First-principles data

According to r2SCAN meta-GGA, Bi2ZnTiO6 (Pc) has a shear modulus of 35 GPa and a Young's modulus of 88 GPa.
At the r²SCAN+U+rVV10 level, monoclinic LiCuO₂ (#12) shows a shear modulus of 53 GPa and a Young's modulus of 134 GPa.
According to r²SCAN+rVV10, monoclinic K₂AlOHF₅ (#3) has a shear modulus of 18 GPa and a Young's modulus of 46 GPa.
According to GGA-PBEsol, Y5GeS4 (I4/m) has a shear modulus of 56 GPa and a Young's modulus of 139 GPa.
According to r²SCAN+U, monoclinic BiFeO₃ (#9) has a shear modulus of 44 GPa and a Young's modulus of 111 GPa.
At the r²SCAN+U level, anatase TiO₂ shows a shear modulus of 62 GPa and a Young's modulus of 170 GPa. As measured, TiO2 (P42/mnm) has a shear modulus of 111.6 GPa (Hill average of measured elastic constants). As measured, TiO2 (tetragonal) has a Young's modulus of 287 GPa (293 K, polycrystal average from single-crystal data).
At the r²SCAN+U level, scheelite LuVO₄ shows a shear modulus of 67 GPa and a Young's modulus of 177 GPa.
According to r²SCAN+U, orthorhombic LaFeO₃ (#62) has a shear modulus of 85 GPa and a Young's modulus of 219 GPa. As measured, LaFeO3 (Pnma) has a Young's modulus of 213 GPa (ceramic).
According to r2SCAN meta-GGA, Be2GeSiN4 (I-42m) has a shear modulus of 175 GPa and a Young's modulus of 420 GPa.
According to r2SCAN meta-GGA, KMg3AlSi3O10(OH)2 (P1) has a shear modulus of 23 GPa and a Young's modulus of 59 GPa. When KMg3AlSi3O10(OH)2 (phlogopite, C2/m) is measured, the shear modulus is 26.7 GPa (natural mineral, Aldan) and the Young's modulus is 68 GPa (natural mineral, Aldan).
At the r²SCAN+rVV10 level, hexagonal Li₃P (#194) shows a shear modulus of 37 GPa and a Young's modulus of 86 GPa.
According to r2SCAN meta-GGA, trigonal NaSi₂ (#164) has a shear modulus of 25 GPa and a Young's modulus of 63 GPa.
According to r²SCAN+rVV10, hexagonal Ba₂PtIn₂As₃ (#187) has a shear modulus of 30 GPa and a Young's modulus of 77 GPa.
According to r²SCAN+rVV10, orthorhombic Tl₅SrTiNbSe₈ (#18) has a shear modulus of 9 GPa and a Young's modulus of 24 GPa.
According to GGA-PBEsol, monoclinic LiGaTi₂O₆ (#8) has a shear modulus of 49 GPa and a Young's modulus of 129 GPa.
At the r²SCAN+rVV10 level, BaB2Se6 (Cmce) shows a shear modulus of 13 GPa and a Young's modulus of 35 GPa.
At the r2SCAN meta-GGA level, monoclinic CaNi₃O₅ (#11) shows a shear modulus of 78 GPa and a Young's modulus of 200 GPa.
According to r²SCAN+rVV10, cubic Li₃SrTa₄O₁₂ (#204) has a shear modulus of 116 GPa and a Young's modulus of 277 GPa.
At the r2SCAN meta-GGA level, hexagonal TaNbN₂ (#187) shows a shear modulus of 236 GPa and a Young's modulus of 576 GPa.
At the r²SCAN+rVV10 level, rhombohedral Ga₇GeAs₃S₄ (#160) shows a shear modulus of 40 GPa and a Young's modulus of 98 GPa.
At the r²SCAN+rVV10 level, rhombohedral MgAs₂Te₄ (#166) shows a shear modulus of 21 GPa and a Young's modulus of 53 GPa.
At the r²SCAN+U level, monoclinic Ti₃O₅ (#9) shows a shear modulus of 76 GPa and a Young's modulus of 202 GPa.
At the r2SCAN meta-GGA level, tetragonal Zr₂SiS₂ (#129) shows a shear modulus of 63 GPa and a Young's modulus of 157 GPa.
According to r²SCAN+U+rVV10, 2H-BaNiO3 (P63/mmc) has a shear modulus of 33 GPa and a Young's modulus of 91 GPa.